Computed values

We ran r2SCAN+rVV10 on SrZrNi2As2 (P-3m1) and found that its calculated Eg is 0.00 eV.
When NaBiTi2O6 (R3) is calculated with r2SCAN meta-GGA, the incompressibility is 120 GPa.
When Sn4Te3S (P2/c) is calculated with r2SCAN+rVV10, the magnetic moment is 0.00 μB/atom.
We ran DFT (PBEsol) on the (105) surface of Sr2Cu6P5 (I4/mmm) and found that its workfunction is 4.19 eV.
When MnRh4 (I4/m) is calculated with r2SCAN meta-GGA, the magnetic moment is 0.00 μB/atom.
When MnSn2 (I4/mcm) is calculated with r2SCAN meta-GGA, the incompressibility is 56 GPa.
When a (1 1 1)-oriented surface of LiPrSb (Pnma) is calculated with r2SCAN meta-GGA, the workfunction is 2.25 eV.
We ran diffusion Monte Carlo on cohesion (with LDA's fixed nodes) on ordered Ba0.5Sr0.5F2 (I4_1/amd) and found that its diffusion Monte Carlo cohesive energy is 5.28 eV atom⁻¹.
We ran r2SCAN meta-GGA on a (10-17)-oriented surface of Mg2FePtO6 (R3) and found that its surface energy is 1.21 J/m².
We ran r2SCAN+rVV10 on Al2BiP (I-42d) and found that its magnetic moment is 0.00 μB/atom.
When cubic MgO2 is calculated with HSE06 hybrid DFT, the calculated Eg is 6.35 eV. When MgO2 (Pa-3) is measured, the optical gap is 4.41 eV (nanostructure, UV-Vis absorption).
We ran PBEsol+DMFT at 600 K with a fixed double counting on Ca3Ni7B2 (R-3m) and found that its percentage of magnetic-ion-derived states at the poorer edge of the DMFT gap Eg, reported as 0 if Eg is zero or set by a wide band is 0.00 %.